DFT results

Compound, Symmetry, System, Functional, Result, experiment
silver gallium telluride, #160, -, HSE06+D3, cell volume per atom 26.3 Å^3/atom, AgGaTe2 (I-42d): volume = 29.51 Å³/atom (diffraction)
CuVO2, #166, "temperature: 300, grain: 50", "Boltzmann equation in PET-OMat, on a structure that the potential relaxed and DFT didn't", "ratio of coherences' conductivity κ_C to total lattice thermal conductivity at 300 K (Boltzmann equation, machine-learned force field) 1.12 %; 4ph share of the total scattering rate of heat-carrying phonons at 300 K (phonon BTE with an ML potential) 17.6 %; thermal-conductivity-weighted median phonon mean free path at 300 K from the BTE with a machine-learning interatomic potential 18.6 nm; lattice thermal conductivity κ_a at 300 K (Boltzmann transport, ML potential) 13.88 W/mK; lattice thermal conductivity along the b axis at 300 K from the Boltzmann transport equation with a machine-learning potential 13.88 W/mK; lattice contribution to the c-axis thermal conductivity at 300 K from Boltzmann transport theory with a machine learning potential (MLP) 23.52 W/mK", -
Mg2PtH(110) surface, #140, -, r²SCAN, E_surf 0.98 J m-2, -
In2O3, Pbcn, -, r²SCAN, cell volume per atom 12.3 Å^3/atom, In2O3 (R-3c): volume = 12.61 Å³/atom (diffraction)
ZrIBr, #160, "temperature: 900, bands: hse06, carriers: holes, doping: 19", strained cells' stresses (r2SCAN), AMSET input longitudinal modulus 42 GPa, -
Rb7Na6Cu30Au14, #123, "wavelength: 633, thickness: 10", r²SCAN, "a* value -2; CIE 1976 colour parameter b* -8; CIE 1976 a,b chroma 8; flat-surface solar absorptance 46 %; visible light transmission (VLT) at 10 nm film thickness 40 %; photon-energy span of the hyperbolic band 0.06 eV", -
Ti4NbC3N2, R-3m, -, r²SCAN, density 5.73 g/cc; formation energy with respect to competing phases 10 meV per atom; cohesion energy 7.07 eV atom⁻¹; N(E_F) 0.29 per eV per atom, -
α-NaFeO2-type SrHfN2, R-3m, -, "r2SCAN with the gap of HSE06, with independent particles", Im(ñ) of the film at 248 nm 1.10; refractive index n of the film at 248 nm 2.32, -
cesium iodate, #31, -, r²SCAN, density 4.96 g/cc; formation energy with respect to competing phases -84 meV per atom; cohesion energy 3.11 eV atom⁻¹, "CsIO3 (cubic, Pm-3m): density = 4.85 g/cm³"
Sc2Cd2O, #164, -, r2SCAN+rVV10, calculated E_gap 0.00 eV, -
FeBe2, Fd-3m, -, r²SCAN, largest atom-resolved magnetic moment 2.42 Bohr magnetons; net magnetization 0.96 T; absolute DOS spin polarization at E_F 35 %; energy gain of the FM state over the most stable alternative spin configuration 108 meV per magnetic atom, "FeBe2 (P63/mmc): saturation moment per atom = 0.6467 μB (5 K, magnetization)"
silica, #43, -, r²SCAN, elastic shear modulus 66 GPa; modulus of elasticity in tension 166 GPa, "SiO2 (amorphous): Young's modulus = 73 GPa (bulk); SiO2 (amorphous, vitreous): shear modulus = 31 GPa (298 K)"